Calculated properties

[DFT-PBEsol] CdMg3S2Te2 in Pm, -1.5% biaxial strain in the (001) plane (remark: doubtful): direction-averaged optical dielectric constant = 5.620, long-wavelength refractive index n∞ averaged over polarisation directions = 2.371
[DFT-PBEsol] Cd2Zn3S2Se3 in Imm2 (remark: doubtful): direction-averaged optical dielectric constant = 7.173, long-wavelength refractive index n∞ averaged over polarisation directions = 2.678
[DFT-PBEsol] La5 Li1 S8 in I-4, tetragonal: direction-averaged optical dielectric constant = 8.195, long-wavelength refractive index n∞ averaged over polarisation directions = 2.863, birefringence Δn (ne − no) = 0.017
[DFT-PBEsol] Ca4 S1 Se4 Sr2 Te1 in C2, monoclinic: direction-averaged optical dielectric constant = 5.812, long-wavelength refractive index n∞ averaged over polarisation directions = 2.411
[DFT-PBEsol] NaLi2YP2 in P-3m1, on the lattice of NaLi2AcP2 (remark: doubtful): direction-averaged optical dielectric constant = 10.70, long-wavelength refractive index n∞ averaged over polarisation directions = 3.271
[DFT (r2SCAN)] Ba3 Hf1 O9 Sn2 in P-3m1, trigonal: direction-averaged optical dielectric constant = 4.235, long-wavelength refractive index n∞ averaged over polarisation directions = 2.058, birefringence Δn (ne − no) = -0.001
[r2SCAN+D3(BJ)] rutile tin(IV) oxide: direction-averaged optical dielectric constant = 4.115, long-wavelength refractive index n∞ averaged over polarisation directions = 2.028 [experimental value: electronic permittivity 4 (rutile, directional average), refractive index 1.997 (tetragonal, 293 K)]
[DFT (r2SCAN)] O8 Pb1 Rb2 Se2 in R-3m, rhombohedral, lattice parameters set to K2PbSe2O8 values: direction-averaged optical dielectric constant = 3.192, long-wavelength refractive index n∞ averaged over polarisation directions = 1.787, birefringence Δn (ne − no) = -0.083
[DFT-PBEsol] Cd1 S1 Se1 Zn1 in Cm, monoclinic, -1% isotropic strain within the (001) plane (remark: doubtful): direction-averaged optical dielectric constant = 6.819, long-wavelength refractive index n∞ averaged over polarisation directions = 2.611
[DFT-PBEsol] K3 Nb2 O8 Y1 in P-3m1, trigonal: direction-averaged optical dielectric constant = 3.269, long-wavelength refractive index n∞ averaged over polarisation directions = 1.808, birefringence Δn (ne − no) = 0.033
[DFT-PBEsol] Ca1 H2 Pt1 in R-3m, rhombohedral (remark: doubtful): direction-averaged optical dielectric constant = 13.45, long-wavelength refractive index n∞ averaged over polarisation directions = 3.668
[DFT-PBEsol] Ga5 P4 Sb1 in I-4m2, tetragonal (remark: doubtful): direction-averaged optical dielectric constant = 12.22, long-wavelength refractive index n∞ averaged over polarisation directions = 3.495
[AK13] BeMg3SeTe3 in P3m1: direction-averaged optical dielectric constant = 4.654, long-wavelength refractive index n∞ averaged over polarisation directions = 2.157
[DFT-PBEsol] O1 S1 Sc1 in Cm, monoclinic: direction-averaged optical dielectric constant = 7.357, long-wavelength refractive index n∞ averaged over polarisation directions = 2.712
[DFT (r2SCAN)] Cd2 Mg2 S5 Zn1 in Cm, monoclinic: direction-averaged optical dielectric constant = 4.701, long-wavelength refractive index n∞ averaged over polarisation directions = 2.168
[N12] Cd2 Ga1 Li1 Te4 in I-42m, tetragonal, under 6 GPa pressure: direction-averaged optical dielectric constant = 7.785, long-wavelength refractive index n∞ averaged over polarisation directions = 2.790, birefringence Δn (ne − no) = 0.045
[r2SCAN+D3(BJ)] LiNbO3-type magnesium titanium trioxide in R3c, rhombohedral, +2% isotropic strain within the (10-10) plane: direction-averaged optical dielectric constant = 4.617, long-wavelength refractive index n∞ averaged over polarisation directions = 2.149 [experimental value: unstrained MgTiO3 (geikielite (hexagonal), R-3): refractive index 2.19 (mean index)]
[DFT (r2SCAN)] Al1 N3 Y2 in Immm, orthorhombic: direction-averaged optical dielectric constant = 7.705, long-wavelength refractive index n∞ averaged over polarisation directions = 2.776
[r2SCAN+D3(BJ)-ATM] K2ThSnSe2S2 in P2/m: direction-averaged optical dielectric constant = 5.680, long-wavelength refractive index n∞ averaged over polarisation directions = 2.383
[DFT-PBEsol] Al4 Ga1 In1 P2 Sb4 in Cm, monoclinic (remark: doubtful): direction-averaged optical dielectric constant = 12.39, long-wavelength refractive index n∞ averaged over polarisation directions = 3.521
[DFT (r2SCAN)] Al2 Ga2 In1 Sb5 in Cm, monoclinic (remark: doubtful): direction-averaged optical dielectric constant = 12.99, long-wavelength refractive index n∞ averaged over polarisation directions = 3.604
[r2SCAN+D3(BJ)] lanthanum scandium oxide in R-3, rhombohedral: direction-averaged optical dielectric constant = 4.395, long-wavelength refractive index n∞ averaged over polarisation directions = 2.096, birefringence Δn (ne − no) = -0.050 [experimental value: LaScO3 (Pnma): refractive index 2.11 (film, ellipsometry at 400 nm)]
[DFT (r2SCAN)] As2 O6 Sr1 in P-31m, trigonal: direction-averaged optical dielectric constant = 3.265, long-wavelength refractive index n∞ averaged over polarisation directions = 1.807, birefringence Δn (ne − no) = -0.155
[DFT-PBEsol] Be1 S1 Se1 Te1 Zn2 in Cm, monoclinic: direction-averaged optical dielectric constant = 7.210, long-wavelength refractive index n∞ averaged over polarisation directions = 2.685